DFT results

With Tersoff (force field), we obtain for zincite (zinc oxide) (+2% uniaxial strain along [1-100]) a lowest optical phonon at the zone centre (negative if imaginary) of 146.9 cm⁻¹.
In experiments on unstrained NbP (I41md), the highest zone-centre phonon is 391 cm⁻¹ (single crystal, Raman at room temperature). With GGA-PBE, we obtain for NbP (space group I41md) (-1.5% biaxial strain in the (110) plane) (remark: without LO-TO splitting) a highest zone-center phonon frequency of 393 cm-1.
Calculations on a sheet of ferrous chloride with r²SCAN yield a formation energy of -1.05 eV/atom.
Calculations on MnVN (space group I4_1md) with GGA-PBE (remark: doubtful) yield a density of states within about 0.2 eV of the Fermi level of 0.565 states/eV per atom, a spin polarisation near the Fermi level of -30.32 % and a largest spin moment on one atom of 1.693 μB.
Calculations on Sn3Si7 (space group R3m) (-0.8% biaxial strain in the (0001) plane) with GGA-PBEsol yield an energy relative to the unstrained cell of 1.557 meV/atom and a mean in-plane stress, positive in tension of -1.279 GPa.
With HSE, we obtain for scheelite-type silver pertechnetate (+3% uniaxial strain along [001]) a calculated smallest direct gap of 2.936 eV.
Calculations on ordered Al0.2Ga0.8 (space group P4/nbm) with GGA-PBEsol yield a density of states within about 0.2 eV of the Fermi level of 0.397 states/eV per atom.
Calculations on WTiO4 (space group P-421m) (+4.5% biaxial strain in the (001) plane, other dimensions held) with GGA-PBE (remark: doubtful: the average over energy may be far from the value at the Fermi level itself, and can even change the other way) yield a density of states within about 0.4 eV of the Fermi level of 0.490 states/eV per atom.